{"formula": "orthorhombic perovskite ZrPbO3", "sg": "Pbam, #55", "case": "+3% biaxial strain in (001), no Poisson relaxation", "xc": "GW (G₀W₀@r2SCAN)", "calculated smallest direct gap [eV]": 3.713}
{"formula": "Sn3Pb4S7", "sg": "Imm2, #44", "case": "[100] axis strained uniaxially by -1.5%", "xc": "HSE12", "calculated smallest direct gap [eV]": 0.306, "total energy per atom referenced to zero strain [meV per atom]": 2.716, "uniaxial stress (tension positive) [GPa]": -1.657}
{"formula": "Al5GaAs6", "sg": "Pmm2, #25", "case": "P = 1 GPa", "xc": "HSE06", "calculated smallest direct gap [eV]": 2.084}
{"formula": "skippenite (Bi2Se2Te)", "sg": "R-3m, #166", "case": "under uniaxial strain of +3.6% in the [0001] direction, other dimensions fixed", "xc": "rev-vdW-DF2", "calculated smallest direct gap [eV]": 0.668, "measured": "unstrained Bi2Se2Te (alloy, R-3m): band gap 0.25 eV (ARPES at 10-80 K)"}
{"formula": "GaBN2", "sg": "R3m, #160", "xc": "GW (G₀W₀@HSE06)", "calculated smallest direct gap [eV]": 5.449}
{"formula": "SnTiCa2PN3", "sg": "Pm, #6", "case": "+2.4% biaxial strain in (001), no Poisson relaxation", "xc": "SOGGA", "remark": "doubtful: the gap is so narrow that the bands may be crossed or inverted", "calculated smallest direct gap [eV]": 0.047}
{"formula": "RbZnCoH6", "sg": "P312", "xc": "HSE06", "calculated smallest direct gap [eV]": 3.796}
{"formula": "cubic perovskite PbCsBr3", "xc": "GW (G₀W₀@r2SCAN)", "calculated smallest direct gap [eV]": 2.866}
{"formula": "GaIn6P7", "sg": "R3, #146", "xc": "r2SCAN0", "calculated smallest direct gap [eV]": 2.442}
{"formula": "WCaO4", "sg": "P2/c, #13", "xc": "SCAN", "calculated smallest direct gap [eV]": 4.084}
{"formula": "BaSrHf2O6", "sg": "P4/mmm", "xc": "HSE06@PBE", "calculated smallest direct gap [eV]": 5.521}
{"formula": "C6FI2N3O6", "sg": "C2, #5", "case": "at the lattice parameters of C6HI2N3O6", "xc": "N12", "calculated smallest direct gap [eV]": 1.729}